crystal; symmetry; system; theory; theoretical band gap [eV]; experiment
SiPb; P63mc, No. 186; -; LDA (VWN); 0.0; -
Ca2NH; P-3m1, No. 164; -; GW (G0W0 from PBEsol); 2.6; -
K2As2SnS6; P-3, No. 147; -1.5% uniaxial strain along [11-20]; HSE03; 1.9; unstrained K2As2SnS6 (P-3): band gap = 1.89 eV (powder, diffuse reflectance)
In3GaO6; R3, No. 146; -2% biaxial strain in the (0001) plane; HSE06@PBE; 3.1; -
CoNiSi2; Pmn21, No. 31; +1% biaxial strain in the (001) plane; r2SCAN; 0.0; -
GaAlAsSb; R3m, No. 160; -; PW91; 0.4; -
Cs2NaBiI6; P4/mmm; P4/mmm order with 67% unlike pairs; r2SCAN; 0.9; -
ScGa3O6; Cm, No. 8; -; PBE; 2.9; -